When BaCu2GeS4 (P3121) is measured, the band gap is 2.49 eV (UV-vis diffuse reflectance). Calculations on trigonal BaCu2GeS4 in No. 152 with hybrid DFT (HSE06) yield a theoretical widest gap in the density of states around EF of 2.392 eV and a theoretical HOMO-LUMO gap of 2.392 eV.
With DFT-PBEsol, we obtain for rhombohedral Hf4Zr3Ti3Cu2 in No. 166 an average volume per atom of 18.9 Å³ per atom.
With PET-MAD-S 1.6 (machine-learned potential), we obtain for monoclinic NaLiTaNbTe4 in No. 12 an arithmetic mean of the Voigt and Reuss shear moduli of 31.97 GPa, a polycrystalline Young's modulus (Hill) of 79.02 GPa, a frequency of the highest optical mode at Γ in the computed cell of 259.4 cm-1, a formation energy referenced to the P-3m1 phases of NaLiNb2Te4 and NaLiTa2Te4 of 1.655 meV/atom, a Voigt-Reuss-Hill Poisson ratio ν_VRH of 0.236 and a longitudinal sound velocity vl (polycrystalline) of 3.635 km/s.
With BEEF-vdW, we obtain for Co substituting for Mn in La2MnPt4Si3 in P-4m2 (1 in 4) (remark: not the ground state) a density of states within about 0.4 eV of the Fermi energy of 0.630 states/eV per atom, a spin polarisation of the electronic states near the Fermi level of -8.17 %, a total spin moment ms of the cell of 13.57 Bohr magnetons and a largest local spin magnetic moment μ_spin of 3.651 Bohr magnetons.
Calculations on Cr_W in tetragonal Ti3WAl2 in No. 123 (1/4 substitution) with hybrid DFT (HSE06) yield a substitution energy E_sub of 1.06 eV.
Calculations on Nb_W in monoclinic SrWGaO5 in No. 15 (1/4 substitution) with DFT-PBEsol yield a density of states within about 0.4 eV of the Fermi energy of 0.306 states/eV per atom.
With hybrid DFT (HSE06), we obtain for the tetragonal Cs2SnCl2I2 (100) surface in No. 139 (5.5-Å-thick slab) a γ_surf of 0.09 J m⁻².
Calculations on the (110) surface of NaAgC2 in P4/mmm (10.5 Å film) with PET-OMAD-S (machine-learned potential) yield a γ_surf of 0.15 J m⁻².
Calculations on CaInClBr2 in Cmcm with PET-OMAD-S (machine-learned potential) (remark: without LO-TO splitting) yield a top zone-centre optical mode of 241 cm-1.
Calculations on SrGeF6 in Fm-3m with DFT-PBEsol (remark: doubtful) yield a reciprocal of the direction-averaged inverse hole effective mass of 6.300 m_0.
Calculations on the (100) surface of SrLa4Se5 in I4/mmm (8.5 Å film) with DFT-PBEsol yield a density of states within about 0.2 eV of the Fermi energy of 0.613 states/eV per atom.
Calculations on the hexagonal tripotassium bismuthide (0001) surface in No. 194 (10.9-Å-thick slab) with hybrid DFT (HSE06) yield a theoretical band gap Eg of 0.67 eV.
Calculations on Si_P in monoclinic Al2PAs in No. 12 (1/12 substitution) with DFT (r2SCAN) yield a density of states within about 0.4 eV of the Fermi energy of 0.215 states/eV per atom.
Calculations on the (010) surface of IrPdSi2 in P21/m (8.8 Å film) with mBEEF yield a theoretical band gap Eg of 0.00 eV.
With rSCAN, we obtain for Zn_Fe (site 3 of 3) in trigonal Ba3TiFe2O9 in No. 164 (1/4 substitution) a total spin moment ms of the cell of 8 Bohr magnetons and a largest local spin magnetic moment μ_spin of 2.432 Bohr magnetons.
Calculations on orthorhombic Pd5AuCu8 in No. 38 with DFT (LDA) (remark: doubtful: it includes the strain energy of another functional's geometry) yield a formation energy from the elements of -0.04 eV per atom.
Calculations on Rh_Co in tetragonal La5CoSn in No. 123 (1/4 substitution) with BEEF-vdW (remark: doubtful: it includes the strain energy of another functional's geometry) yield a substitution energy E_sub of -1.34 eV.
With DFT-PBEsol, we obtain for Pt_Ni (next to 12 Ni) in cubic Ni7Zn in No. 225 (1/28 substitution) a density of states within about 0.4 eV of the Fermi energy of 1.268 states/eV per atom, a spin polarisation of the electronic states near the Fermi level of -45.04 % and a largest local spin magnetic moment μ_spin of 0.548 Bohr magnetons.
Calculations on monoclinic Au3GaAl2 in No. 11 with DFT-PBEsol yield a density of states within about 0.4 eV of the Fermi energy of 0.268 states/eV per atom.
With DFT-PBEsol, we obtain for tetragonal MoFeRhNi in No. 119 a lowest zone-center optical phonon frequency (negative if imaginary) of 175.1 cm-1.
With EAM (force field), we obtain for rhombohedral Ag4Cu3Al in No. 160 an average volume per atom of 15.3 Å³ per atom.
With r2SCAN+rVV10, we obtain for the rhombohedral In2AuCoSb2 (11-20) surface in No. 166 (6.7-Å-thick slab) a density of states within about 0.2 eV of the Fermi energy of 0.540 states/eV per atom.
Calculations on Ti2NbTa2C5 in R-3m with mBEEF yield a density of states within about 0.4 eV of the Fermi energy of 0.286 states/eV per atom.
Calculations on Hg_Zn in trigonal Sr3Cu2Zn2Sb4 in No. 164 (1/6 substitution) with DFT-PBEsol yield a theoretical HOMO-LUMO gap of 0.000 eV.